Simulation summary

formula	symmetry	system	functional	remark	result	measured
InPt2Si2	C2/m	-	rev-vdW-DF2	-	mean atomic volume 17.5 Å^3/atom	-
Ru3Al2Sn	P-3m1	-	DFT (LDA)	-	heat of formation -0.46 eV/atom	-
Fe6AlGaSi4	I4/mmm	-	DFT-r2SCAN	-	mean atomic volume 10.6 Å^3/atom	-
LaPtSi	I4_1md	biaxial ε∥ = -0.5%, (001) plane	DFT-PBEsol	without LO-TO splitting	highest optical phonon frequency at Γ 341 cm⁻¹	-
WTiZr2S8	C2/m	-	DFT-PBEsol	-	B0 48 GPa	-
AgAlO2	Pna21	-	PET-OMAD-S+D3(BJ) (machine-learned potential)	-	mean atomic volume 12.3 Å^3/atom	volume 12.73 Å³/atom (diffraction)
BaCaPd	P2_1/m	-	DFT-PBEsol	-	frequency of the lowest Γ-point optical mode (negative values denote imaginary frequencies) 59.53 cm⁻¹	-
Rb2ZnGeTe4	I-42m	-	DFT-r2SCAN	without LO-TO splitting	highest optical phonon frequency at Γ 232 cm⁻¹	-
Mg2Rh4AlSi	P4/mmm	-	MACE-MPA-0 (machine-learned potential)	-	frequency of the lowest Γ-point optical mode (negative values denote imaginary frequencies) 122.7 cm⁻¹	-
YTa2Si2C	P4/mmm	-	HISS	-	density of states N(E) averaged over approximately EF ± 0.2 eV 0.360 states/eV per atom	-
LiScAuIn	F-43m	-	DFT-PBEsol	doubtful: the gap is so narrow that the bands may be inverted	electron band mass 0.71 m_e	-
LaTiAs	P4/nmm	-	HSEsol	without LO-TO splitting	highest optical phonon frequency at Γ 304 cm⁻¹	-